barium titanium ruthenium oxide (Ba2TiRuO6) in #123
functional: HSE
highest spin moment of any atom: 1.393 Bohr magnetons

Mg2CdZnO4 in R3m
functional: HSE03
theoretical minimum direct energy gap: 2.691 eV

ordered Mg0.5Zn0.5O in #156, +1.5% (0001) biaxial strain
functional: GGA-PBEsol
theoretical VBM–CBM gap: 1.8 eV
lab value: Mg0.5Zn0.5O (alloy): band gap = 4.5 eV (film, metastable solid solution)

tin nitride (Sn3N4) in #159
functional: GGA-PBE
theoretical minimum direct energy gap: 0.165 eV
lab value: Sn3N4 (Fd-3m): band gap = 1.6 eV (powder, soft X-ray absorption and emission spectroscopy)

titanium rhenium sulfide (TiReS4) in #164
functional: optB88-vdW
remark: doubtful: it includes the strain energy of another functional's geometry
ΔEf: -0.9 eV/atom

PbSiGe2 in P3m1, +3.6% shear strain between [11-20] and [1-100]
functional: r2SCAN+rVV10
theoretical VBM–CBM gap: 0.0 eV

Ga-II in #220
functional: r²SCAN
electronic DOS in a window of about ±0.2 eV centered on the Fermi energy: 0.380 states/eV per atom
ΔE (vs. Cmce phase): 115.1 meV/atom

intermetallic Ni9Pt2Co in #123
functional: EAM (force field)
B0: 200 GPa